Simulation summary

ordered Cs₀.₅Rb₀.₅H (P4/mmm, #123) was studied in DFT (PBEsol), where its calculated energy band gap equals 2.32 eV. Al₄Ir₂Co (C2/m, #12) was studied in SevenNet-l3i5 (machine-learned potential), where its lowest ω_opt(Γ) (< 0 if imaginary) equals 37.46 1/cm. CdLi₂SiS₂Se₂ (Pc, #7) was studied in DFT-LDA (remark: doubtful: it includes the strain energy of another functional's geometry), where its ΔE_f equals -0.95 eV per atom. Within hybrid DFT (HSE06), InN (F-43m) is found to have a volume per atom of 15.5 Å³ per atom. Measurements on InN (P63mc) find a volume of 15.39 Å³/atom (diffraction).